Formula; Symmetry; Case; experimental value; Functional; Result
CuNiLa2Ge4; Amm2; -; -; PBEsol; "a 4.231 Å; b-axis length 4.284 Å; c 16.89 Å; ρ_calc 7.493 g cm⁻³; mean NN distance 2.571 Å"
Zn2SrSb2; P-3m1; [1-100] axis strained uniaxially by +1.2%; unstrained Zn2SrSb2 (P-3m1): a = 4.503, c = 7.721 Å (polycrystal); r²SCAN; "a 4.549 Å; c 7.710 Å; ρ_calc 5.593 g cm⁻³; mean NN distance 2.838 Å; d_min(Zn–first shell) 2.711 Å; maximum first-shell Zn–neighbour separation r_max 2.792 Å"
AlZnIr2; Fm-3m; -; -; r²SCAN; "a 5.999 Å; ρ_calc 14.67 g cm⁻³; mean NN distance 2.598 Å"
Al6Cu2NiPt; P3m1; +1% (0001) biaxial strain; -; r²SCAN; "a 4.177 Å; c 9.879 Å; ρ_calc 6.037 g cm⁻³; mean NN distance 2.435 Å; d_min(Pt–first shell) 2.501 Å; maximum first-shell Pt–neighbour separation r_max 2.861 Å"
GaIn6As6Sb; R3m; +2.4% (0001) biaxial strain; -; r²SCAN; "a 4.427 Å; c 73.35 Å; ρ_calc 5.323 g cm⁻³; mean NN distance 2.647 Å; d_min(In–first shell) 2.636 Å; maximum first-shell In–neighbour separation r_max 2.773 Å"
SnAu3Ag; C2/c; -; -; PBEsol; "a 5.043 Å; b-axis length 14.72 Å; c 5.096 Å; ρ_calc 15.04 g cm⁻³; mean NN distance 2.894 Å; lattice parameter β (conventional cell) 107.3 degrees"
W3Ta5; R32; [0001] axis strained uniaxially by +1%; -; r²SCAN; "a 7.343 Å; c 9.055 Å; ρ_calc 17.16 g cm⁻³; mean NN distance 2.673 Å; d_min(W–first shell) 2.602 Å; maximum first-shell W–neighbour separation r_max 3.253 Å"
ZrYNO2; I212121; at a pressure of 12 GPa; -; HSE06; "a 5.576 Å; b-axis length 5.650 Å; c 7.917 Å; ρ_calc 6.022 g cm⁻³; mean NN distance 2.104 Å; d_min(N–first shell) 2.029 Å"
Ag2AuSn4; R-3m; at 2.5 GPa; -; r²SCAN; "a 4.433 Å; c 28.80 Å; ρ_calc 9.020 g cm⁻³; mean NN distance 2.806 Å; Ag-site bond length averaged over the 8 nearest neighbours 2.884 Å"
Cr3Fe2O8; R3m; -; -; PBEsol; "a 5.800 Å; c 13.88 Å; ρ_calc 4.874 g cm⁻³; mean NN distance 1.892 Å"
TiSb3P; Pm; +1% uniaxial strain along [010]; -; r²SCAN; "a 6.136 Å; b-axis length 3.300 Å; c 6.499 Å; ρ_calc 6.094 g cm⁻³; mean NN distance 2.657 Å; d_min(P–first shell) 2.442 Å"
Ru2Hf2C3; C2/m; +1.5% uniaxial strain along [001]; -; r²SCAN; "a 10.60 Å; b-axis length 3.217 Å; c 5.420 Å; ρ_calc 11.29 g cm⁻³; mean NN distance 2.122 Å; d_min(Hf–first shell) 2.272 Å"